Simulation summary

alpha-Fe by rev-vdW-DF2 => isotropic shear modulus 92.4 GPa, isotropic Young's modulus 242 GPa, isotropic Poisson's ratio 0.308, elastic constant C11 301 GPa, elastic constant C12 164 GPa, elastic constant C13 164 GPa [expt.: shear modulus = 81 GPa (industrial pure iron), Young's modulus = 211 GPa (bcc), Poisson's ratio = 0.29 (polycrystal, 295 K), C11 = 237 GPa (α, single crystal), C12 = 135 GPa (single crystal, 293 K)]
Cs2KMnF6 (Fm-3m) by revPBE => lattice constant a 9.421 Å [expt.: a = 9.067 Å (single crystal, single-crystal X-ray diffraction)]